Simulation summary

We ran r2SCAN on V2WMo (space group No. 225) (on the lattice of Ta2WMo) (remark: without LO-TO splitting) and found that its highest zone-center phonon frequency is 218 cm-1.
When Ag4Li2InGa (space group No. 65) (on the lattice of Ag4Zn2InGa) is calculated with HSE06 (remark: without LO-TO splitting), the highest zone-center phonon frequency is 350 cm-1.
When W2IrPt (space group No. 139) is calculated with PBEsol (remark: without LO-TO splitting), the highest zone-center phonon frequency is 198 cm-1.
When W2IrRh (space group P4/mmm) is calculated with LDA (remark: without LO-TO splitting), the highest zone-center phonon frequency is 194 cm-1.
Measurements on BAs (F-43m) find a highest zone-centre phonon of 698 cm⁻¹ (zinc blende, single crystal, 294 K, Raman spectroscopy). We ran r2SCAN on zinc-blende boron arsenide (remark: without LO-TO splitting) and found that its highest zone-center phonon frequency is 699 cm-1.
We ran PBEsol on Ga5AlAs6 (space group No. 157) (remark: without LO-TO splitting) and found that its highest zone-center phonon frequency is 346 cm-1.
We ran BEEF-vdW on IrAuIn2 (space group No. 225) (remark: without LO-TO splitting) and found that its highest zone-center phonon frequency is 134 cm-1.
We ran PET-MAD-S 1.6 (machine-learned potential) on L12 TaCo3 (-0.75% biaxial strain in the (001) plane) (remark: without LO-TO splitting) and found that its highest zone-center phonon frequency is 269 cm-1.
We ran PBEsol on manganese orthovanadate (space group No. 2) (on the lattice of Zn3V2O8) (remark: without LO-TO splitting) and found that its highest zone-center phonon frequency is 815 cm-1.
We ran PBEsol on Sr2CrNbO6 (space group No. 12) (remark: not the ground state; without LO-TO splitting) and found that its highest zone-center phonon frequency is 804 cm-1.
When BaSbO3 (breathing-distorted cubic perovskite, Fm-3m) is measured, the highest zone-centre phonon is 672 cm⁻¹ (powder, Raman scattering). When BaSbO3 (space group No. 148) is calculated with SevenNet-l3i5 (machine-learned potential) (remark: without LO-TO splitting), the highest zone-center phonon frequency is 548 cm-1.
When MnCoTe (space group F-43m) (+1.5% uniaxial strain along [111]) is calculated with r2SCAN (remark: without LO-TO splitting), the highest zone-center phonon frequency is 240 cm-1.
We ran PET-OMat-S (machine-learned potential) on InAlPSb (space group No. 25) (on the lattice of InGaPSb) (remark: without LO-TO splitting) and found that its highest zone-center phonon frequency is 366 cm-1.
When Zr2PtS3Se3 (space group P3m1) is calculated with rVV10 (remark: without LO-TO splitting), the highest zone-center phonon frequency is 312 cm-1.
When In5P4Sb (space group No. 44) (-1.2% biaxial strain in the (100) plane) is calculated with r2SCAN (remark: without LO-TO splitting), the highest zone-center phonon frequency is 339 cm-1.
When AgInCl3Br (space group No. 1) is calculated with PBEsol (remark: without LO-TO splitting), the highest zone-center phonon frequency is 307 cm-1.